First-principles data

With GFN1-xTB (tight binding), we obtain for NbW6 [C2/m, no. 12] (+3% biaxial strain in the (001) plane, other dimensions held) a ΔE vs. the undeformed cell of 59.13 meV per atom and a half-trace of the in-plane stress tensor (compression negative) of 16.77 GPa.

With SevenNet-0 (machine-learned potential), we obtain for ordered In0.5Al1.5O3 [Cm, no. 8] (+1% biaxial strain in the (001) plane) a ΔE vs. the undeformed cell of 2.010 meV per atom and a half-trace of the in-plane stress tensor (compression negative) of 2.943 GPa.

When unstrained BaSiN2 (Cmce) is measured, the volume is 15.09 Å³/atom (150 K, diffraction). Calculations on BaSiN2 [Cmce, no. 64] (+1% uniaxial strain along [010]) with DFT-PBE yield an average volume per atom of 15.8 Å³/atom.

With MACE-MPA-0 (machine-learned potential), we obtain for ScBN2 [Cm, no. 8] (+1.6% biaxial strain in the (100) plane) a ΔE vs. the undeformed cell of 7.197 meV per atom and a half-trace of the in-plane stress tensor (compression negative) of 5.928 GPa.

With AM05, we obtain for body-centered cubic Ir a net magnetization of 0.53 μB per atom.

Calculations on InGa2P3 [Imm2, no. 44] (at 8 GPa) with PET-OMAD-S (machine-learned potential) yield an average volume per atom of 19.9 Å³/atom.

With DFT-r2SCAN, we obtain for CoNi3Si4 [Pmc2_1, no. 26] (+0.8% biaxial strain in the (001) plane) a density of states within about 0.4 eV of the Fermi energy of 0.286 states/eV per atom.

With SevenNet-0+D3(BJ) (machine-learned potential), we obtain for ordered Cd0.5Zn0.5Te [R3m, no. 160] (-1.5% biaxial strain in the (0001) plane) an average volume per atom of 30.8 Å³/atom.

With DFT-r2SCAN, we obtain for ordered Ta0.5Nb0.5Sb [Imm2, no. 44] (remark: doubtful: it includes the strain energy of another functional's geometry) an enthalpy of formation of -0.12 eV per atom.

Calculations on Sn3CdHgSe5 [Cm, no. 8] with DFT (LDA) yield an enthalpy of formation of -0.34 eV per atom.

Calculations on LiSbS2 [R-3m, no. 166] (-1% uniaxial strain along [11-20]) with DFT-PBEsol yield an average volume per atom of 19.7 Å³/atom.

Experimentally, unstrained HfSiO4 (amorphous) has a band gap of 6.0 eV. Calculations on HfSiO4 [F-43m, no. 216] (on the lattice of TiSiO4) with DFT-HSE06 yield a computed electronic band gap of 7.56 eV.

Calculations on Mg3B2O6 [Pnnm, no. 58] (-3% biaxial strain in the (010) plane) with DFT-PBEsol yield a maximum distance from B to its first-shell neighbors of 1.389 angstrom and a strain perpendicular to the (010) plane of 1.959 %.

Calculations on NbP [P-6m2] (at 2.5 GPa) with DFT-PBE yield a density of states within about 0.2 eV of the Fermi energy of 0.257 states/eV per atom and an average band velocity magnitude at EF of 3.123 10⁵ m/s.

Calculations on a 2D slab of SnSSe (+1% biaxial strain in its plane) with DFT-PBEsol yield a ΔE vs. the undeformed cell of 1.795 meV per atom and an average in-plane stress (tensile positive) of 0.827 N/m.

Calculations on BiPSe4 [Cmcm, no. 63] with DFT-PBEsol yield an enthalpy of formation of -0.06 eV per atom.

Calculations on CuPt-ordered Ga0.5Al0.5As (+2.4% uniaxial strain along [0001]) with PBE0@PBE yield a computed electronic band gap of 2.14 eV.

With DFT-PBEsol, we obtain for Hf2Ti2C3N [R-3m, no. 166] an enthalpy of formation of -1.23 eV per atom.

Calculations on ReIrCu2N6 [R-3, no. 148] (at 12 GPa) with optB88-vdW yield a density of states within about 0.2 eV of the Fermi energy of 0.571 states/eV per atom.

Calculations on RbIn3Se2 [P-3m1, no. 164] (on the lattice of RbAu3Se2) with PET-OMAD-S (machine-learned potential) yield a wavenumber of the lowest-lying optical phonon at the Brillouin zone centre (negative if imaginary) of -81.64 cm-1.

Calculations on TiSTe [P3m1, no. 156] with rVV10 yield a computed electronic band gap of 0.00 eV.

Calculations on HfTiCu2Ge2 [I4mm, no. 107] (+3.6% biaxial strain in the (110) plane, other dimensions held) with SevenNet-0 (machine-learned potential) yield a ΔE vs. the undeformed cell of 30.21 meV per atom and a half-trace of the in-plane stress tensor (compression negative) of 8.128 GPa.

With DFT-r2SCAN, we obtain for Cd5HgS3Te3 [P3m1, no. 156] (-1% biaxial strain in the (11-20) plane) an a-axis lattice constant of 4.383 angstrom, a lattice parameter c of 21.43 angstrom, a theoretical density of 5.724 g/cm³, a mean distance to the closest neighbouring atom of 2.615 angstrom, a minimum first-shell coordination distance d_min of S of 2.533 angstrom and a maximum distance from S to its first-shell neighbors of 2.647 angstrom.

In the lab, AlP (F-43m) shows a bulk modulus of 95 GPa. Calculations on rock-salt AlP [Fm-3m] with WC yield a bulk elastic modulus of 108 GPa.

In experiments on MgZnO2 (alloy, P63mc), the band gap is 4.5 eV (film). With PBE0@PBE, we obtain for MgZnO2 [Cm] a computed electronic band gap of 4.44 eV.

Calculations on CuAlGeSe4 [I-4, no. 82] with vdW-DF-C09 (remark: doubtful) yield an electron effective mass m* of 0.16 m_0.

With PET-OMat-S (machine-learned potential), we obtain for Sc4AlN5 [C2/m] (+1% biaxial strain in the (010) plane) a ΔE vs. the undeformed cell of 3.002 meV per atom and a half-trace of the in-plane stress tensor (compression negative) of 4.339 GPa.

Calculations on In2GaAlAs4 [Pmm2, no. 25] (-2.4% biaxial strain in the (100) plane) with PBE+D4 (remark: doubtful: the gap is so narrow that the bands may be inverted) yield a hole effective mass (harmonic mean over directions) of 0.070 m_0.

With DFT-PBE, we obtain for CsLiTa2O6 [Fm-3m, no. 225] an electron effective mass m* of 0.40 m_0.

Calculations on NbZr2O6 [P-3m1] with DFT-PBE (remark: doubtful: the average over energy may be far from the value at the Fermi level itself, and can even change the other way) yield a density of states within about 0.2 eV of the Fermi energy of 0.669 states/eV per atom.

With MACE-MPA-0 (machine-learned potential), we obtain for ScBi2GaO6 [R-3, no. 148] an average volume per atom of 13.4 Å³/atom.

With PET-OMAD-S (machine-learned potential), we obtain for KCuTiN2 [P-4m2] (+1% biaxial strain in the (001) plane) an average volume per atom of 15.7 Å³/atom.